First-principles data

Formula, Space group, System, experiment, Theory, Remark, Cell volume per atom [Å^3/atom]
BiAu2In, "Pmmn, #59", -, -, BEEF-vdW, -, 25.9
carbon oxysulfide, "R3m, #160", pressure: 3 GPa, -, MACE-MPA-0+D3(BJ) (machine-learned potential), -, 18.7
AlBN2, Pmn21, +1% biaxial strain in the (100) plane, -, DFT-r2SCAN, -, 8.1
BiInPd, "P63mc, #186", -, -, AM05, -, 23.9
Pb3BaS4, "Cmmm, #65", -, -, PET-OMAD-S (machine-learned potential), -, 27.3
Ru2VSi, "Fm-3m, #225", -, -, DFT-PBEsol, not the ground state, 12.7
IrZrLiSi, "F-43m, #216", -, -, PET-MAD-S 1.6 (machine-learned potential), -, 14.9
Mo2HfWS8, "P-6m2, #187", -, -, HSE06+D3(BJ), -, 17.6
ZnFeRuTa, "Imm2, #44", -, -, DFT-HSE06, doubtful: it relaxed to a cell whose proportions differ from the given one's by over 8%, 14.3
InAuRhY, "Pmmm, #47", -, -, DFT-HSE06, -, 19.6
tetragonal platinum monosulfide, -, uniaxially strained by -0.5% along [100], unstrained PtS (P42/mmc): volume 18.36 Å³/atom (diffraction), CHGNet 0.3.0 (machine-learned potential), -, 19.2
Mg2PtAg, P4/mmm, -, -, WC, -, 16.6